DFT results

[r2SCAN] orthorhombic germanium(II) sulfide in Pnma, #62: electronic permittivity = 10.64 [lab value: electronic permittivity 14.8 (along c)]
[r2SCAN] cubic potassium tetrahydridoborate in F-43m, #216: electronic permittivity = 2.27, lowest optical vibration at Γ = 184 cm⁻¹, highest vibration at Γ, with the longitudinal shift = 2414 cm⁻¹
[r2SCAN] CsNa2P in Fm-3m: electronic permittivity = 6.64
[r2SCAN] Rb2LiCl3 in P4/nmm: electronic permittivity = 2.49
[r2SCAN] Cs6O2Te in P31m: electronic permittivity = 3.66
[r2SCAN] BeAl2Te4 in I-4: electronic permittivity = 7.22
[r2SCAN] BiCd2VO6 in Cmc21: electronic permittivity = 4.68, lowest optical vibration at Γ = 52 cm⁻¹, highest vibration at Γ, with the longitudinal shift = 910 cm⁻¹, mean frequency of the polar vibrations = 136 cm⁻¹
[r2SCAN] Na2W2O7 in Cmce: electronic permittivity = 3.09, lowest optical vibration at Γ = 33 cm⁻¹, highest vibration at Γ, with the longitudinal shift = 985 cm⁻¹